Computed values

Formula & Space group & Case & expt. & Functional & Remark & Theoretical E$_{gap}$ [eV] \\
\hline
In2PAs & Ama2 & - & - & LAK & - & 1.08 \\
AgAlTe2 & I-42d & +0.8% biaxial strain in the (001) plane & unstrained AgAlTe2 (I-42d): band gap = 2.27 eV (300 K, room-temperature measurement quoted from Tell et al.) & HSE06@PBE & - & 1.83 \\
TiSnS$_{4}$ (titanium tin sulfide) & Pc, monoclinic & (001) in-plane biaxial strain of +2.4%, no out-of-plane cell relaxation & - & DFT (r2SCAN) & - & 0.23 \\
rhombohedral LaAlO$_{3}$ & R$\bar{3}$c, rhombohedral & at 9 gigapascals & LaAlO3 (R-3c) at ambient pressure: band gap = 5.6 eV (single crystal, optical measurement) & GW (G0W0 from PBE) & - & 5.43 \\
zinc-blende GaAs & - & -1% biaxial strain parallel to (001) & unstrained GaAs (cubic, F-43m): band gap = 1.42 eV (direct) & AM05 & doubtful: the gap is so narrow that the bands may be crossed or inverted & 0.11 \\
Y$_{2}$Sc$_{2}$Al$_{3}$N$_{7}$ (yttrium scandium aluminum nitride) & R$\bar{3}$m, rhombohedral & applied [1$\bar{1}$00]–[0001] shear of +3.6% & - & DFT (LDA) & - & 0.20 \\
β-Sn$_{3}$N$_{4}$ & - & uniaxially strained by -1.5% along [0001] & unstrained Sn3N4 (Fd-3m): band gap = 1.6 eV (powder, soft X-ray absorption and emission spectroscopy) & PBE0@PBE & - & 1.98 \\
Cd3SeTe2 & Imm2 & +3.6% shear strain between [010] and [100] & - & PBE0 & - & 2.08 \\
Hg$_{3}$STe$_{2}$ & P3m1, trigonal & uniaxially strained by -0.75% along [0001] & - & hybrid DFT (HSE06) & - & 0.00 \\
TaNbC (tantalum niobium carbide) & P3m1, trigonal & +0.75% biaxial strain parallel to (0001) & - & DFT (LDA) & - & 0.00 \\
sylvite (KCl) & - & (001) in-plane biaxial strain of -3.6%, no out-of-plane cell relaxation & unstrained KCl (Fm-3m): band gap = 8.1 eV (threshold of recombination-luminescence excitation) & PBE0@PBE & - & 7.35 \\
Hf$_{8}$O$_{13}$ (hafnium oxide) & R$\bar{3}$, rhombohedral & lattice parameters set to Ti$_{8}$O$_{13}$ values & - & HSEsol & - & 0.61 \\